Simulation summary

Within DFT-PBEsol, Ta4Nb3 (P6/mmm) (remark: without LO-TO splitting) is found to have a top zone-centre optical mode of 326 1/cm. TiIr (P4/mmm) (-2.4% uniaxial strain along [001]) was studied in DFT (r2SCAN), where its density of states N(E) averaged over approximately E<sub>F</sub> ± 0.2 eV equals 0.897 states/eV per atom, its Fermi velocity averaged over the Fermi surface equals 4.345 10⁵ m/s and its σ (uniaxial, tension positive) equals -5.464 GPa. Within PBEsol+D3, rhombohedral Ba<sub>3</sub>SiS<sub>4</sub>O (R3m) (P = 1.5 GPa) is found to have a volume of 26.0 Å³/atom. trigonal HfSnS<sub>2</sub>Se<sub>2</sub> (P-3m1) was studied in PET-OMat-S+D3(BJ) (machine-learned potential), where its volume equals 23.6 Å³/atom. Within HLE17, orthorhombic Mg<sub>2</sub>HgS<sub>2</sub>Te (Cmc2<sub>1</sub>) is found to have an average electron effective mass of 0.29 m0. Within PET-OMAD-S (machine-learned potential), tetragonal HfGeO<sub>4</sub> (I4<sub>1</sub>/a) ((110) in-plane biaxial strain of +2.4%) is found to have an energy relative to the unstrained structure of 12.54 meV/atom and an avg. in-plane stress (+ = tension) of 7.970 GPa. trigonal ZrTaNi<sub>2</sub>Au<sub>2</sub>Al<sub>2</sub> (P3m1) was studied in SCAN, where its volume equals 15.6 Å³/atom. CuAg3Mo2Te8 (F222) (+1% biaxial strain in the (010) plane) was studied in r2SCAN+rVV10, where its volume equals 31.3 Å³/atom. Within optB88-vdW, orthorhombic Pd<sub>3</sub>Ag<sub>2</sub>Sn (Cmmm) is found to have a volume of 17.1 Å³/atom. Measurements on BaMnO3 (P63/mmc) find a volume of 13.54 Å³/atom (diffraction). BaMnO3 (P-3m1) was studied in DFT-PBEsol (remark: not the ground state), where its volume equals 12.2 Å³/atom. tetragonal K<sub>2</sub>CuAuCl<sub>6</sub> (I4/mmm) ((001) in-plane biaxial strain of +1.5%) was studied in r2SCAN0 (remark: doubtful: the step to a band edge, which was taken from another method's bands, may not hold here), where its theoretical E<sub>g</sub> (direct) equals 1.821 eV. Within DFT (r2SCAN), monoclinic Pb<sub>5</sub>SnS<sub>5</sub>Se (Pm) (remark: doubtful) is found to have a hole effective mass m<sub>h</sub>* harmonically averaged over directions of 0.127 m0. Within DFT-PBEsol, hexagonal Ni<sub>6</sub>ZnGe (P-6m2) is found to have a formation energy of -0.23 eV/atom. Within DFT (r2SCAN), Mo2RuNiSi2 (F-43m) is found to have a formation energy of -0.11 eV/atom. Within AM05, tetragonal BaMg<sub>2</sub>Cu<sub>3</sub> (P4/mmm) is found to have a density of states N(E) averaged over approximately E<sub>F</sub> ± 0.2 eV of 0.499 states/eV per atom. In the lab, VRu (Pm-3m) shows a volume of 13.50 Å³/atom (diffraction). Within DFT (r2SCAN), CsCl-type VRu (relaxed from P4/mmm) is found to have a volume of 13.4 Å³/atom.